Computed values

## Bi2Ga4O9 (Pbam, orthorhombic)
BLYP results
shear modulus (isotropic average): 47.5 GPa
Young's modulus of a randomly oriented polycrystal: 119 GPa
Poisson's ratio (polycrystalline average): 0.254
single-crystal elastic constant C11: 120 GPa
single-crystal elastic constant C12: 56.3 GPa
single-crystal elastic constant C13: 43.0 GPa

## wurtzite cadmium(II) selenide (P63mc, hexagonal)
vdW-DF3-opt2 results
shear modulus (isotropic average): 13.5 GPa
Young's modulus of a randomly oriented polycrystal: 37.0 GPa
Poisson's ratio (polycrystalline average): 0.374
single-crystal elastic constant C11: 67.8 GPa
single-crystal elastic constant C12: 42.4 GPa
single-crystal elastic constant C13: 35.6 GPa
experiment: shear modulus 15.3 GPa, Young's modulus 42.17 GPa (polycrystal, 295 K, from pulse-echo speeds of sound), Poisson's ratio 0.37, C11 74.1 GPa, C12 45.2 GPa (hexagonal, single crystal, constant electric field), C13 39.3 GPa (single crystal, 298 K)

## Zr3Al (Pm-3m)
HSEsol results
shear modulus (isotropic average): 65.4 GPa
Young's modulus of a randomly oriented polycrystal: 163 GPa
Poisson's ratio (polycrystalline average): 0.250
single-crystal elastic constant C11: 169 GPa
single-crystal elastic constant C12: 78.8 GPa
single-crystal elastic constant C13: 78.8 GPa
experiment: Young's modulus 135 GPa (L1_2)

## cobaltous carbonate (R-3c, rhombohedral)
B3LYP results
shear modulus (isotropic average): 56.4 GPa
Young's modulus of a randomly oriented polycrystal: 147 GPa
Poisson's ratio (polycrystalline average): 0.299
single-crystal elastic constant C11: 243 GPa
single-crystal elastic constant C12: 105 GPa
single-crystal elastic constant C13: 71.9 GPa